Computed values

With GGA-PBE, we obtain for orthorhombic HFeSe2 (Pnnm) a cell volume per atom of 14.4 Å³/atom. Calculations on monoclinic YSc3In2P5N (C2/m) with DFT-LDA (remark: doubtful: it includes the strain energy of another functional's geometry) yield a heat of formation of -0.93 eV/atom. Calculations on monoclinic Pt2GeSi (010) (P2_1/m) (slab thickness = 5.5 Å) with GGA-PBE yield a surface energy of 1.23 J/m2. With PBE+D3(BJ), we obtain for a sheet of TaTe2 (P63/mmc) (5 layers) a WF of 5.02 eV. Calculations on tetragonal RhO2 (110) (P4_2/mnm) (slab thickness = 6.3 Å) with GGA-PBEsol yield a WF of 6.48 eV. Calculations on trigonal In3Ga2AlAs6 (P3m1) with optB88-vdW yield a calculated energy gap between occupied and unoccupied states of 0.000 eV. With BLYP, we obtain for orthorhombic CoCu3 (Pmmm) a density of states within about 0.2 eV of the Fermi energy of 0.828 states/eV per atom, an avg. Fermi velocity vF of 3.109 10⁵ m/s, a spin polarisation of the electronic states near the Fermi level of -63.43 % and a max. atomic spin moment ms of 1.464 μ_B. Calculations on NaH2AlCO5 (Imma) with DFT-LDA yield a unit-cell parameter a of 5.536 angstrom, a lattice constant b of 6.613 angstrom and a cell length c of 10.14 angstrom. In the lab, it shows a = 5.585, b = 6.759, c = 10.425 Å (diffraction, on the paper's own axes).